DFT results

GaN2Y (space group R-3m) was studied in GGA-PBE, where its volumetric mass density equals 6.341 g/cm3, its nearest-neighbor distance averaged over all atoms equals 2.276 Å, its a equals 3.314 Å, its lattice constant c equals 15.42 Å and its avg. NN distance at the Y site (6 neighbors) equals 2.366 Å. Ba2LaO6Ta (space group P4/mmm) was studied in LDA, where its volumetric mass density equals 7.163 g/cm3, its nearest-neighbor distance averaged over all atoms equals 2.254 Å, its a equals 4.296 Å, its lattice constant c equals 8.674 Å and its avg. NN distance at the La site (6 neighbors) equals 2.243 Å. MnFe3 (space group Pm-3m) was studied in r²SCAN, where its volumetric mass density equals 7.217 g/cm3, its nearest-neighbor distance averaged over all atoms equals 2.625 Å, its a equals 3.713 Å and its avg. NN distance at the Fe site (12 neighbors) equals 2.625 Å. Within GGA-PBEsol, GaNbCGe (space group P3m1) (at 1.5 GPa) is found to have a volumetric mass density of 6.443 g/cm3 and a nearest-neighbor distance averaged over all atoms of 2.160 Å. tungsten disilicide (space group Fm-3m) was studied in GGA-PBEsol, where its volumetric mass density equals 8.012 g/cm3, its nearest-neighbor distance averaged over all atoms equals 2.528 Å, its a equals 5.838 Å and its shortest interatomic distance involving W equals 2.528 Å. As measured, WSi2 (C11b, I4/mmm) has a density of 9.9 g/cm³. Within GGA-PBEsol, zinc-blende CdSe (space group F-43m) is found to have a volumetric mass density of 5.626 g/cm3, a nearest-neighbor distance averaged over all atoms of 2.637 Å, an a of 6.091 Å and a shortest interatomic distance involving Cd of 2.637 Å. In the lab, it shows a density of 5.66 g/cm³ (zinc blende) and a = 6.05 Å (cubic, 300 K). AsBiHg3 (space group Cmme) was studied in GGA-PBE, where its volumetric mass density equals 10.17 g/cm3, its nearest-neighbor distance averaged over all atoms equals 2.900 Å, its a equals 6.498 Å, its lattice parameter b equals 10.81 Å, its lattice constant c equals 8.238 Å and its avg. NN distance at the Hg site (2 neighbors) equals 2.879 Å. Within GGA-PBEsol, FeIn4MnO8 (space group F-43m) (+1% biaxial strain in the (001) plane) (remark: not the ground state) is found to have a volumetric mass density of 6.334 g/cm3, a nearest-neighbor distance averaged over all atoms of 2.084 Å, a shortest Fe–X distance (X in the first shell) of 2.028 Å, a maximum first-shell Fe–neighbour separation r_max of 2.028 Å and a strain perpendicular to the (001) plane of -1.227 %. AuIn4 (space group Ccce) was studied in GGA-PBEsol, where its volumetric mass density equals 8.997 g/cm3, its nearest-neighbor distance averaged over all atoms equals 2.835 Å, its a equals 6.272 Å, its lattice parameter b equals 12.09 Å, its lattice constant c equals 6.388 Å and its avg. NN distance at the In site (4 neighbors) equals 2.948 Å. Within GGA-PBE, TiZr5N6 (space group C2/m) is found to have a volumetric mass density of 6.916 g/cm3, a nearest-neighbor distance averaged over all atoms of 2.248 Å, an a of 14.03 Å, a lattice parameter b of 3.220 Å, a lattice constant c of 6.422 Å and a β (conventional cell) of 103.2 degrees. Within GGA-PBE, Sc7YN8 (space group C2/m) is found to have a volumetric mass density of 4.495 g/cm3, a nearest-neighbor distance averaged over all atoms of 2.239 Å, an a of 10.70 Å, a lattice parameter b of 3.228 Å, a lattice constant c of 11.20 Å and a β (conventional cell) of 100.0 degrees. NiPtAl5 (space group R3m) was studied in GGA-PBEsol, where its volumetric mass density equals 6.279 g/cm3, its nearest-neighbor distance averaged over all atoms equals 2.610 Å, its a equals 2.839 Å, its lattice constant c equals 44.17 Å and its avg. NN distance at the Pt site (12 neighbors) equals 2.733 Å. Within GGA-PBEsol, CaMgFeH6 (space group F-43m) (-0.75% biaxial strain in the (110) plane) is found to have a volumetric mass density of 2.883 g/cm3, a nearest-neighbor distance averaged over all atoms of 1.745 Å, a shortest Ca–X distance (X in the first shell) of 2.335 Å, a maximum first-shell Ca–neighbour separation r_max of 2.362 Å and a strain perpendicular to the (110) plane of 0.437 %. Cd2Mg2S3Te (space group P3m1) was studied in GGA-PBE, where its volumetric mass density equals 3.854 g/cm3, its nearest-neighbor distance averaged over all atoms equals 2.537 Å, its a equals 4.238 Å, its lattice constant c equals 13.78 Å and its avg. NN distance at the Mg site (4 neighbors) equals 2.515 Å. Within r²SCAN, O9Pb2SnZr3 (space group P-3m1) is found to have a volumetric mass density of 7.263 g/cm3, a nearest-neighbor distance averaged over all atoms of 2.189 Å, an a of 5.889 Å, a lattice constant c of 7.237 Å and an avg. NN distance at the Zr site (6 neighbors) of 2.089 Å. NiSe (space group P42/mmc) was studied in GGA-PBEsol, where its volumetric mass density equals 6.272 g/cm3, its nearest-neighbor distance averaged over all atoms equals 2.296 Å, its a equals 3.503 Å, its lattice constant c equals 5.939 Å and its avg. NN distance at the Se site (4 neighbors) equals 2.296 Å. As measured, NiSe (phase not stated) has a density of 7.36 g/cm³. MgAl4SnN6 (space group Cm) was studied in GGA-PBEsol, where its volumetric mass density equals 4.035 g/cm3, its nearest-neighbor distance averaged over all atoms equals 1.913 Å, its a equals 5.567 Å, its lattice parameter b equals 9.655 Å, its lattice constant c equals 5.130 Å and its β (conventional cell) equals 90.11 degrees. Within PBE+D3(BJ), GeSSe (space group P3m1) is found to have a volumetric mass density of 4.894 g/cm3, a nearest-neighbor distance averaged over all atoms of 2.480 Å, an a of 3.505 Å, a lattice constant c of 5.859 Å and an avg. NN distance at the Ge site (6 neighbors) of 2.495 Å. In the lab, GeSSe (β) shows a density of 3.6 g/cm³ (phase obtained by shock compression). Within GGA-PBEsol, Cu2Ni (space group Fm-3m) is found to have a volumetric mass density of 7.905 g/cm3, a nearest-neighbor distance averaged over all atoms of 2.332 Å, an a of 5.384 Å and an avg. NN distance at the Cu site (4 neighbors) of 2.332 Å. Within GGA-PBEsol, IGZO (space group R3m) is found to have a volumetric mass density of 6.357 g/cm3, a nearest-neighbor distance averaged over all atoms of 1.985 Å, an a of 3.318 Å, a lattice constant c of 25.80 Å and a shortest interatomic distance involving Ga of 1.916 Å. When InGaZnO4 (amorphous) is measured, the density is 5.9 g/cm³ (film, X-ray reflectivity). Within GGA-PBE, copper (space group Fm-3m) is found to have a volumetric mass density of 8.909 g/cm3, a nearest-neighbor distance averaged over all atoms of 2.559 Å, an a of 3.618 Å and an avg. NN distance at the Cu site (12 neighbors) of 2.559 Å. Experiment gives Cu (Fm-3m) a density of 8.9 g/cm³ (fcc) and a = 3.615 Å (fcc). BaMgCd4Sb4 (space group P2/m) was studied in GGA-PBE, where its volumetric mass density equals 5.990 g/cm3, its nearest-neighbor distance averaged over all atoms equals 2.980 Å, its a equals 7.881 Å, its lattice parameter b equals 4.766 Å, its lattice constant c equals 8.108 Å and its β (conventional cell) equals 90.94 degrees. Within PBE+D3(BJ), ordered TiS0.5Se1.5 (space group P3m1) is found to have a volumetric mass density of 5.084 g/cm3, a nearest-neighbor distance averaged over all atoms of 2.496 Å, an a of 3.446 Å, a lattice constant c of 11.59 Å and an avg. NN distance at the Ti site (6 neighbors) of 2.509 Å. B3N4Sb (space group Pmm2) was studied in rev-vdW-DF2, where its volumetric mass density equals 3.272 g/cm3, its nearest-neighbor distance averaged over all atoms equals 1.486 Å, its a equals 2.641 Å, its lattice parameter b equals 6.528 Å, its lattice constant c equals 6.189 Å and its avg. NN distance at the Sb site (3 neighbors) equals 2.254 Å. CuPt-ordered In0.5Ga0.5As (space group R3m) was studied in GGA-PBE, where its volumetric mass density equals 5.208 g/cm3, its nearest-neighbor distance averaged over all atoms equals 2.537 Å, its a equals 4.220 Å, its lattice constant c equals 20.74 Å and its avg. NN distance at the As site (4 neighbors) equals 2.588 Å. LuGa2AlO6 (space group R3) was studied in GGA-PBE, where its volumetric mass density equals 6.923 g/cm3, its nearest-neighbor distance averaged over all atoms equals 1.950 Å, its a equals 5.135 Å, its lattice constant c equals 13.78 Å and its avg. NN distance at the Lu site (6 neighbors) equals 2.222 Å. B2 ruthenium aluminide was studied in r²SCAN, where its volumetric mass density equals 8.019 g/cm3, its nearest-neighbor distance averaged over all atoms equals 2.583 Å, its a equals 2.982 Å and its avg. NN distance at the Al site (8 neighbors) equals 2.583 Å. Experiment gives RuAl (Pm-3m) a density of 7.87 g/cm³ (CsCl type (B2), theoretical density) and a = 2.992 Å (quoted from Fleischer et al.). Sn2SSe (space group R-3m) (R-3m order with 25% unlike pairs) was studied in GGA-PBEsol, where its volumetric mass density equals 5.795 g/cm3, its nearest-neighbor distance averaged over all atoms equals 2.913 Å, its a equals 4.136 Å and its lattice constant c equals 80.89 Å. Within rev-vdW-DF2, S4SnTi (space group C2/m) is found to have a volumetric mass density of 3.871 g/cm3, a nearest-neighbor distance averaged over all atoms of 2.478 Å, an a of 12.88 Å, a lattice parameter b of 3.544 Å, a lattice constant c of 6.282 Å and a β (conventional cell) of 118.1 degrees. Within LDA, ordered Zr0.5Hf0.5O2 (space group P-4m2) is found to have a volumetric mass density of 8.640 g/cm3, a nearest-neighbor distance averaged over all atoms of 2.065 Å, an a of 3.547 Å, a lattice constant c of 5.097 Å and an avg. NN distance at the Hf site (4 neighbors) of 2.061 Å. Within GGA-PBEsol, hafnium carbide (space group P63/mmc) is found to have a volumetric mass density of 10.93 g/cm3, a nearest-neighbor distance averaged over all atoms of 2.203 Å, an a of 3.815 Å, a lattice constant c of 4.595 Å and a shortest interatomic distance involving Hf of 2.203 Å. In the lab, HfC (NaCl type, Fm-3m) shows a density of 12.6 g/cm³. Within GGA-PBEsol, gallium phosphide (space group R-3m) is found to have a volumetric mass density of 4.147 g/cm3, a nearest-neighbor distance averaged over all atoms of 2.286 Å, an a of 3.828 Å, a lattice constant c of 19.07 Å and a shortest interatomic distance involving Ga of 2.369 Å. Experimentally, GaP (F-43m) has a density of 4.13 g/cm³ (theoretical density).